compound, symmetry, system, functional, remark, result, experiment
Ta2O3Cl4, C2/m, -, r2SCAN, -, theoretical density 4.56 g cm⁻³; formation energy with respect to competing phases 16 meV/atom; cohesive energy 5.59 eV/atom, -
orthorhombic CuGd2Ni, "Amm2, orthorhombic", -, r2SCAN, -, total magnetic moment per atom 3.76 μ_B/atom, -
orthorhombic FeHfO3, "Pnma, orthorhombic", -, r2SCAN+U, -, E_form -2.84 eV/atom, -
MgFeInS4, P3m1, -, r2SCAN, -, theoretical density 3.39 g cm⁻³; formation energy with respect to competing phases 63 meV/atom; cohesive energy 3.83 eV/atom, -
orthorhombic H3MgNi2, "Cmce, orthorhombic", -, r2SCAN, -, E_form -0.20 eV/atom, -
orthorhombic LaMnO3, "Pnma, orthorhombic", "double counting: following, kelvin: 600", "PBEsol+DMFT at 600 K, paramagnetic", -, band gap of the paramagnetic state from DMFT 0.0 eV; largest dynamically screened local magnetic moment along a single axis in the paramagnetic phase (DMFT) 3.9 μB; largest unscreened (instantaneous) local moment along one axis within DMFT 4.00 μB, "LaMnO3 (perovskite, Pnma): band gap = 1.1 eV (optical measurements)"
Li2MgSiO4, I-42m, -, DD-r2SCANH, -, minimum direct energy gap less the fundamental gap with the dielectric-dependent hybrid DD-r²SCANH 0.41 eV, -
monoclinic AgHoSe2, "P2/m, monoclinic", -, r2SCAN, 4f moments left out, total magnetic moment per atom 0.00 μ_B/atom, -
Bi3O4I, P4/mmm, -, HSE06, -, computed bandgap 2.25 eV, -
AgNCl, Fddd, -, r2SCAN+rVV10, -, theoretical density 3.76 g cm⁻³; formation energy with respect to competing phases 85 meV/atom; cohesive energy 3.47 eV/atom, -
tetragonal ordered In0.5Al0.5P, "I-42d, tetragonal", -, r2SCANh, -, total magnetic moment per atom 0.00 μ_B/atom, -
orthorhombic Li2S3Si, "Cmc2_1, orthorhombic", -, r2SCANh, -, total magnetic moment per atom 0.00 μ_B/atom, -
orthorhombic Gd6Ni2Sn, "Immm, orthorhombic", -, r2SCAN, -, total magnetic moment per atom 5.19 μ_B/atom, -
monoclinic Br5CsTl4, "C2/m, monoclinic", -, r2SCAN+rVV10, -, total magnetic moment per atom 0.00 μ_B/atom, -
rocksalt MnO, -, -, G0W0@HSE06, -, G0W0/HSE06 lowest spin-allowed direct bandgap 4.27 eV; spin splitting of the conduction band edge (HSE06+G0W0) 0.00 eV; bandgap from single-shot GW on top of HSE06 3.68 eV; VBM exchange splitting ΔEex (G₀W₀/HSE06) 0.00 eV, band gap = 3.7 eV
LaCdAsO, P4/nmm, -, PBE, -, E_form -1.80 eV/atom, -